Calculated properties

LDA predicts that chalcopyrite silver gallium selenide (I-42d) has an atomic volume of 23.6 Å3/atom. When it is measured, the volume is 24.26 Å³/atom (diffraction). PBEsol predicts that Cs2AgAs (Cmcm) (+4.5% biaxial strain in the (001) plane) has an atomic volume of 36.9 Å3/atom. r2SCAN gives B4P3Sb (P3m1) an atomic volume of 13.2 Å3/atom. LDA predicts that GaHCl (I4/mmm) has an atomic volume of 20.0 Å3/atom.